Simulation summary

WP2 (C2/m) (+3.6% shear strain between [100] and [010]) was studied in r2SCAN, where its electrical resistivity at 300 K equals 51 uOhm cm.

Within LDA, Ba<sub>3</sub>Sc<sub>4</sub>O<sub>9</sub> (R-3) (biaxial ε<sub>∥</sub> = +3%, (11-20) plane) is found to have a computed band gap of 3.3 eV.

BaSrCuAs2 (Cmc21) (+3% shear strain between [001] and [010]) was studied in PBEsol, where its average nearest-neighbor distance ⟨d<sub>NN</sub>⟩ equals 2.732 Å, its smallest first-neighbour distance of barium equals 3.105 Å and its distance from barium to the furthest atom in its first coordination sphere equals 3.920 Å.

Within PBEsol, In<sub>7</sub>P<sub>2</sub>As<sub>3</sub>Sb<sub>2</sub> (R3m) is found to have a lowest q = 0 optical phonon frequency ν<sub>opt</sub> (minus sign if imaginary) of 22.23 cm⁻¹, a mean κ<sub>lat</sub> (T = 300 K) of 7.656 W m⁻¹ K⁻¹, a lattice thermal conductivity perpendicular to the c axis at 300 K of 8.359 W m⁻¹ K⁻¹, a lattice contribution to the c-axis thermal conductivity at 300 K of 6.249 W m⁻¹ K⁻¹ and a κ<sub>l</sub>,avg (300 K, no isotope scattering) of 7.676 W m⁻¹ K⁻¹.

Within r2SCAN, Sc<sub>4</sub>Sb<sub>3</sub>Se (Pm-3m) is found to have a mean atomic volume of 24 Å³/atom.

lithium triniobate (LiNb<sub>3</sub>O<sub>8</sub>) (Cm) (pressurized to 2 GPa) was studied in r2SCAN, where its computed direct gap E<sub>g</sub>,dir equals 2.867 eV. In experiments on LiNb3O8 (P21/c) at ambient pressure, the band gap is 3.71 eV (powder, diffuse reflectance).

InAl<sub>6</sub>P<sub>6</sub>As (R3m) (lattice fixed to that of GaAl<sub>6</sub>P<sub>6</sub>As) was studied in revPBE0, where its computed band gap equals 2.5 eV.

Sc3GeTe2 (Immm) was studied in PBEsol, where its compression modulus equals 73 GPa.